Calculated properties

GGA-PBEsol run on ferroelectric NaNO2 finished: frequency of the lowest Γ-point optical mode (negative values denote imaginary frequencies) = 127.6 cm^-1
GGA-PBEsol run on CsBe2BO3F2 (R32) finished: frequency of the lowest Γ-point optical mode (negative values denote imaginary frequencies) = 68.15 cm^-1, average ε_∞ = 2.341, n_avg (long-wavelength limit, mean over directions) = 1.530, birefringence n_∥ − n_⊥ relative to the optic axis = -0.066 [experiment: size of the birefringence 0.064 (at 400 nm)]
PET-OMat-S (machine-learned potential) run on cobalt platinum silicide CoPtSi2 (Pm) finished: volume = 13.5 A^3/atom
DFT-LDA run on platinum palladium nickel silicide PtPdNi2Si4 (Pm), (001) biaxial strain, ε_∥ = +1.6%, ε_⊥ = 0 finished: density of states within about 0.2 eV of the Fermi energy = 0.256 states/eV per atom, strain energy per atom = 8.725 meV per atom, mean biaxial stress (tension positive) = 6.322 GPa
r²SCAN run on lithium gold fluoride LiAuF6 (R-3), (0001) biaxial strain, ε_∥ = +1.6%, ε_⊥ = 0 (remark: without LO-TO splitting) finished: highest Γ-point phonon frequency = 624 cm^-1
GFN1-xTB (tight binding) run on WMoSe4 (P-6m2), +1.6% biaxial strain in the (0001) plane, other dimensions held (remark: doubtful: it relaxed to a cell whose proportions differ from the given one's by over 8%) finished: strain energy per atom = 5.415 meV per atom, mean biaxial stress (tension positive) = 2.714 GPa
vdW-DF-cx run on platinum titanium molybdenum telluride PtTiMo2Te8 (Pmm2) finished: density of states within about 0.4 eV of the Fermi energy = 0.660 states/eV per atom
GGA-PBE run on intermetallic Ta6PtPd (P4/mmm) finished: volume = 17.4 A^3/atom
SevenNet-0 (machine-learned potential) run on ordered KSn0.5Ge0.5O2 (C2) (remark: without LO-TO splitting) finished: highest Γ-point phonon frequency = 653 cm^-1
GGA-PBEsol run on rutile-type RuO2, uniaxial strain ∥ [001]: -0.5% finished: cell parameter a = 4.475 Å, length of lattice vector c = 3.076 Å, density = 7.175 g/cc, nearest-neighbor distance averaged over all atoms = 1.934 Å, minimum first-shell distance around O = 1.934 Å, first-shell O bond distance (max.) = 1.970 Å [experiment: unstrained RuO2 (tetragonal, P42/mnm): a = 4.51, c = 3.11 Å, density 6.97 g/cm³ (298 K)]
GGA-PBEsol run on La2RuAlO6 (I4/m) finished: density of states within about 0.2 eV of the Fermi energy = 0.432 states/eV per atom, spin polarization near the Fermi level = -84.36 %, largest atomic spin magnetic moment = 0.541 μB
rev-vdW-DF2 run on SnGeSeTe (Pmn21), +0.75% uniaxial strain along [100] finished: first-shell Sn bond distance (max.) = 3.486 Å, mean transverse strain ε_trans = -0.255 %